cobalt(I) fluoride in Fm-3m, no. 225 (at 10 GPa) was studied in LDA (remark: doubtful), where its N(E) within ~0.2 eV of E_F equals 1.819 states/eV per atom.

tetragonal barium titanium oxide in P4mm, no. 99 (-0.5% uniaxial strain along [001]) was studied in vdW-DF-cx, where its conduction-band effective mass equals 0.58 m0. Measurements on unstrained BaTiO3 (P4mm) find an electron mass of 6.5 m_e.

Within SevenNet-l3i5 (machine-learned potential), Y2NBr3 in Ibam is found to have a formation energy per atom of -1.9 eV atom⁻¹.

Within PBEsol, Ba3HfZr2O9 in P4/mmm (remark: doubtful) is found to have a hole effective mass (harmonic mean over directions) of 1.212 m0.

Au2CuSn3 in Cm, no. 8 (-1% biaxial strain in the (010) plane) was studied in r2SCAN, where its unit cell dimension a equals 12.98 angstrom, its unit-cell edge length b equals 4.364 angstrom, its length of lattice vector c equals 9.062 angstrom, its calculated density equals 10.53 g/cm³, its nearest-neighbor distance averaged over all atoms equals 2.683 angstrom and its min. Au–1NN distance equals 2.606 angstrom.

Within MACE-MPA-0+D3(BJ) (machine-learned potential), Mg3Zn4O7 in Imm2, no. 44 (+2.25% shear strain between [010] and [100]) is found to have a strain energy of 0.396 meV/atom and a shearing stress of 0.470 GPa.

Within PBEsol, ScGaB2N4 in Amm2, no. 38 is found to have a conduction-band effective mass of 0.58 m0.

NbCrB7C in Pm, no. 6 was studied in PBEsol, where its calculated density equals 4.870 g/cm³, its nearest-neighbor distance averaged over all atoms equals 1.816 angstrom, its unit cell dimension a equals 4.880 angstrom, its unit-cell edge length b equals 2.883 angstrom, its length of lattice vector c equals 5.636 angstrom and its lattice parameter β (conventional cell) equals 90.46 deg.

Within PBE, CaMgCo2Al8 in Cmmm, no. 65 (+1% biaxial strain in the (001) plane) is found to have a unit cell dimension a of 8.023 angstrom, a unit-cell edge length b of 14.35 angstrom, a length of lattice vector c of 3.755 angstrom, a calculated density of 3.059 g/cm³, a nearest-neighbor distance averaged over all atoms of 2.533 angstrom and a min. Co–1NN distance of 2.297 angstrom.

zinc monoselenide in P6_3/mmc, no. 194 was studied in PBE+D3, where its B_0 equals 77 GPa. In the lab, ZnSe (zincblende, F-43m) shows a bulk modulus of 62 GPa (ultrasonic).

Within PET-OMat-S+D3(BJ) (machine-learned potential), tin(II) oxide in Cmc2_1, no. 36 is found to have a volume of 17 Å³ per atom. In experiments on SnO (Cmc21), the volume is 19.88 Å³/atom (diffraction).

Within PW91, HfTaNbSi6 in P2, no. 3 is found to have a N(E) within ~0.2 eV of E_F of 0.220 states/eV per atom.